Simulation summary

Formula  Space group  Case  Theory  Result  observed
vacancy-ordered double perovskite rubidium hexachloroplatinate(IV)  No. 225  biaxial ε$_∥$ = +1%, (001) plane  DFT-r2SCAN  minimum optical phonon frequency ω$_{min}$ at the Γ point (imaginary modes negative) 45.72 cm^-1; mean high-frequency relative permittivity 3.075; static refractive index n(0) averaged over directions 1.754; optical birefringence (extraordinary minus ordinary) 0.001  unstrained Rb2PtCl6 (Fm-3m): refractive index 1.817 (powder, at 589 nm, grain immersion in white light)
Cr$_4$MoZn  No. 216  -  DFT-HSE06  minimum optical phonon frequency ω$_{min}$ at the Γ point (imaginary modes negative) 188.1 cm^-1  -
Mo$_3$V  No. 225  -  SevenNet-0 (machine-learned potential)  minimum optical phonon frequency ω$_{min}$ at the Γ point (imaginary modes negative) 60.70 cm^-1  -
Al$_7$As$_6$GaP$_2$  No. 6  -  PET-OMAD-S (machine-learned potential)  minimum optical phonon frequency ω$_{min}$ at the Γ point (imaginary modes negative) 55.37 cm^-1  -
Hg$_2$MgS$_3$  No. 9  -  DFT-PBEsol  minimum optical phonon frequency ω$_{min}$ at the Γ point (imaginary modes negative) 23.17 cm^-1  -
Sc2AlSb  Cmcm  -  DFT-PBEsol  minimum optical phonon frequency ω$_{min}$ at the Γ point (imaginary modes negative) 42.64 cm^-1  -
Bi$_2$CdHf$_6$  No. 189  -  DFT-PBEsol  minimum optical phonon frequency ω$_{min}$ at the Γ point (imaginary modes negative) 65.70 cm^-1  -
MgIr2Pb2  Pmmn  -  PET-MAD-S 1.6 (machine-learned potential)  minimum optical phonon frequency ω$_{min}$ at the Γ point (imaginary modes negative) 49.19 cm^-1  -
As$_2$Cu$_3$La  No. 164  -  DFT-PBEsol  minimum optical phonon frequency ω$_{min}$ at the Γ point (imaginary modes negative) 80.06 cm^-1; reflectance at 589 nm 51.15 %; optical constant n at 589 nm 3.722; k (589 nm) 2.860; optical constant n at 193 nm 1.891; k (193 nm) 2.100  -
Fe14MnCo  I4/mmm  -  MACE-MPA-0 (machine-learned potential)  minimum optical phonon frequency ω$_{min}$ at the Γ point (imaginary modes negative) 154.3 cm^-1  -
BaAuCu2  R-3m  -  DFT-HSE06  minimum optical phonon frequency ω$_{min}$ at the Γ point (imaginary modes negative) 39.71 cm^-1  -
Fe$_3$InMg$_2$  No. 166  -  PET-OMat-S (machine-learned potential)  minimum optical phonon frequency ω$_{min}$ at the Γ point (imaginary modes negative) 94.92 cm^-1  -